Ti3Sn7O20 (space group Cmmm) / r2SCAN / r2SCAN high-frequency relative permittivity 4.80
GeSiO$_4$ (space group Cmmm, No. 65), temperature: 300 / r2SCAN / lattice thermal conductivity along the most conductive direction at room temperature (BTE, r2SCAN) 69.05 W m⁻¹ K⁻¹ / average LTC at room temperature excluding isotope scattering, from r2SCAN Boltzmann transport calculations 56.12 W m⁻¹ K⁻¹ / four-phonon scattering rate of heat-carrying phonons normalized to their total rate at room temperature (Boltzmann equation, r2SCAN functional) 2.3 % / mean free path above which phonons carry half of the heat at room temperature (Boltzmann transport, r²SCAN) 66.0 nm / κ$_L$ along a at room temperature (BTE, r2SCAN) 42.13 W m⁻¹ K⁻¹ / r2SCAN lattice thermal conductivity κ$_L$ in the b direction at room temperature from the phonon Boltzmann equation 49.68 W m⁻¹ K⁻¹
Ni4TaNb3Sb4O24 (space group P2) / r²SCAN+U / mass density 6.38 g cm⁻³ / energy relative to competing phases 24 meV/atom
BeMo$_2$O$_4$ (space group Ima2, No. 46) / r²SCAN+U / bulk modulus 184 GPa
GaAl$_3$As$_4$(10$\bar{1}$0) (space group P6$_3$mc, No. 186) / r2SCAN / surface formation energy 0.7 J/m2
tetragonal PtS / r²SCAN+rVV10 / total magnetic moment per atom 0.0 μB/atom
LaZnAlP$_2$O (space group P6$_3$mc, No. 186) / HSE06 / heat of formation -1.6 eV/atom
Ti$_2$BN (space group Cmcm, No. 63) / anisotropic Eliashberg theory in r²SCAN / r2SCAN superconducting critical temperature from the anisotropic Eliashberg equations with any spin–orbit coupling (SOC) correction applied 2.0 K
ilmenite-type LiAsO$_3$ (space group R$\bar{3}$, No. 148) / G0W0 with spin-orbit coupling / calculated band gap E$_g$ 7.1 eV
HfSnS$_3$ (space group Pnma, No. 62) / HSE06, on the structure from r²SCAN+rVV10, of the electrons alone, at long wavelengths / birefringence Δn calculated with HSE06 0.226 / refractive index from the HSE06 hybrid functional 2.739
KVWO$_6$ (space group Cc, No. 9) / HSEsol / total magnetic moment per atom 0.0 μB/atom
Heusler Co$_2$MnSi / r2SCAN / average volume per atom 11 Å³ per atom [lab value: volume = 11.09 Å³/atom (diffraction)]
CaRh2O4 (space group Pnma) / r2SCAN / mass density 6.79 g cm⁻³ / energy relative to competing phases -45 meV/atom / atomisation energy per atom 5.12 eV/atom
PbBi$_2$MgTi$_2$O$_9$ (space group P1, No. 1) / HSEsol / average volume per atom 13 Å³ per atom
WO$_3$ (space group P3, No. 143) / r2SCAN / heat of formation -2.3 eV/atom [lab value: WO3 (P21/c): formation enthalpy = -201.45 kcal/mol (298 K, yellow form)]
ReTeSe(211) (space group F$\bar{4}$3m, No. 216) / r²SCAN+rVV10 (remark: may be polar) / surface formation energy 1.0 J/m2
V2Mo2O11 (space group C2) / r²SCAN+U, of the electrons alone, at long wavelengths / birefringence 0.565 / optical refractive index 2.306
Zn$_4$Sn$_3$O$_{10}$ (space group Pmn2$_1$, No. 31) / r2SCAN / G 60 GPa / modulus of elasticity 162 GPa
FeVO4 (space group C2/m) / HSE06, on the structure from r²SCAN+U / electronic contribution to the dielectric constant 5.57
Cs2HgCd4SnSe8 (space group C2/c) / r²SCAN+rVV10 / G 10 GPa / modulus of elasticity 27 GPa
SbTe3 (space group Im-3m) / r²SCAN+rVV10 / bulk modulus 58 GPa
As$_2$Se$_3$ (space group C2, No. 5), carriers: electrons / HSE06 / smallest principal electron effective mass (HSE06) 0.22 m_0 / largest principal electron effective mass (HSE06) 3.29 m_0 / assured electron density-of-states effective mass (HSE06) 0.77 m_0 / n-type Fermi surface complexity factor N$_v$*K* from HSE06 1.9 / assured HSE06 conduction-band complexity factor 1.9 / HSE06 minimum direct CB1–CB2 splitting near the CBM 0.84 eV
Sc$_2$ON (space group P4/nmm, No. 129) / r2SCAN / heat of formation -2.7 eV/atom
Cu2HgSiS4 (space group I-42m), (001) surface / r2SCAN / ionisation energy 5.1 eV
Cd$_4$Se$_3$S (space group I$\bar{4}$2m, No. 121) / Boltzmann equation in r²SCAN / fractional contribution of intermode tunnelling to κ$_{ph}$ at room temperature from the phonon Boltzmann equation in r2SCAN 1.65 % / r2SCAN Boltzmann-transport lattice thermal conductivity anisotropy (highest/lowest direction) at room temperature 1.02 / minimum over directions of the lattice thermal conductivity κ$_l$ at room temperature from r2SCAN Boltzmann transport 7.43 W m⁻¹ K⁻¹ / r2SCAN average phonon linewidth-to-frequency ratio at room temperature 2.6 % / r2SCAN BTE lattice thermal conductivity at room temperature, averaged over x, y and z 7.51 W m⁻¹ K⁻¹
NaLi3CaC18As (space group P3m1) / r2SCAN / G 89 GPa / modulus of elasticity 215 GPa
MgGaAlO$_4$ (space group P4$_1$22, No. 91) / r2SCAN / average volume per atom 10 Å³ per atom
ThSnS (space group P4/nmm, No. 129) / r²SCAN+rVV10 / average volume per atom 25 Å³ per atom
Fe2CoNi (space group Pmmm) / r2SCAN / maximum atomic magnetic moment μ$_{max}$ 3.10 μB / saturation magnetisation μ_0M_s 2.20 T / magnitude of the spin polarization at the Fermi level 69 % / energy change from FM to the most stable non-FM ordering 17 meV per magnetic atom
AlTi$_4$N$_5$ (space group P3m1, No. 156) / r2SCAN / heat of formation -1.7 eV/atom
CoAsTe(210) (space group P2$_1$3, No. 198), ISPIN = 1 / r2SCAN / surface formation energy 1.1 J/m2
Mg$_2$CdO$_3$ (space group P$\bar{3}$m1, No. 164) / perturbation theory (r²SCAN) / electronic relative permittivity ε$_{el}$ provided to AMSET 3.8